Calculated properties

formula	symmetry	system	method	calculated band gap [eV]	experiment
half-Heusler AuMgSn	-	-	PBEsol	0.00	-
cuprite dicopper oxide	-	-	r2SCAN	0.77	band gap = 2.17 eV
Au2Pb	Fd-3m	-	TPSS	0.00	band gap = 0 eV (a metal, no gap)
Ba3SrF8	Pm-3m	-	PBE0@PBE	9.40	-
C2HfSi	P3m1, No. 156	lattice parameters set to TiSiC2 values	PBE0	2.38	-
hawleyite (cadmium(II) sulfide)	-	[111] axis strained by +3.6%, remaining dimensions unchanged	GW (G0W0 from PBE)	1.76	unstrained CdS (sphalerite, F-43m): band gap = 2.42 eV (298 K)
ordered Hg0.5Zn0.5Se	P3m1, No. 156	-	HSE06	0.82	-
C3NbTa2	I4/mmm, No. 139	-	PBEsol	0.00	-
cubic diamond (carbon)	-	16 GPa	GW (G0W0 from PBE)	5.58	C (diamond, Fd-3m) at ambient pressure: band gap = 5.6 eV (0 K)
CuRuW2	I4/mmm, No. 139	lattice parameters set to Ta2RuCu values	revPBE	0.00	-
CNZr3	R3m, No. 160	-	PW91	0.00	-
AlNbRhW	P4mm, No. 99	-	PBEsol	0.00	-
rock-salt lithium fluoride	-	+2% axial strain in the [001] direction	HSE06@PBE	11.30	unstrained LiF (NaCl structure, Fm-3m): band gap = 13.6 eV
beryllium	P63/mmc, No. 194	-	r2SCAN	0.00	band gap = 0 eV (a metal, no gap)
B2GaN2P	P3m1, No. 156	lattice parameters set to AlB2N2P values	r2SCAN0	2.32	-
zinc-blende aluminium arsenide	F-43m, No. 216	[001] axis strained by +1.6%, remaining dimensions unchanged	HSE06@PBE	2.07	unstrained AlAs (zincblende, F-43m): band gap = 2.15 eV (298 K)
GePdSi	I-4m2, No. 119	-	r2SCAN	0.00	-
CNbRuTa	P-6m2, No. 187	-	PBEsol	0.00	-
BCLuNi	P4/nmm, No. 129	-	r2SCAN	0.00	band gap = 0 eV (a metal, no gap)
Hf4CN3	Pm-3m	-	r2SCAN	0.00	-
Ni3Si	Pm-3m	at 3 GPa	r2SCAN	0.00	Ni3Si (Pm-3m) at ambient pressure: band gap = 0 eV (metallic, no gap)
Mg2C	Fm-3m	-	GW (G0W0 from PBE)	1.34	-
barium trisulfide	P-421m, No. 113	-	HSE06	2.42	BaS3 (P-421m): band gap = 2.51 eV (nanostructure, diffuse reflectance)
Cu3Ni	P-6m2, No. 187	-	revPBE	0.00	Cu0.75Ni0.25 (alloy, Fm-3m): band gap = 0 eV (metallic, no gap)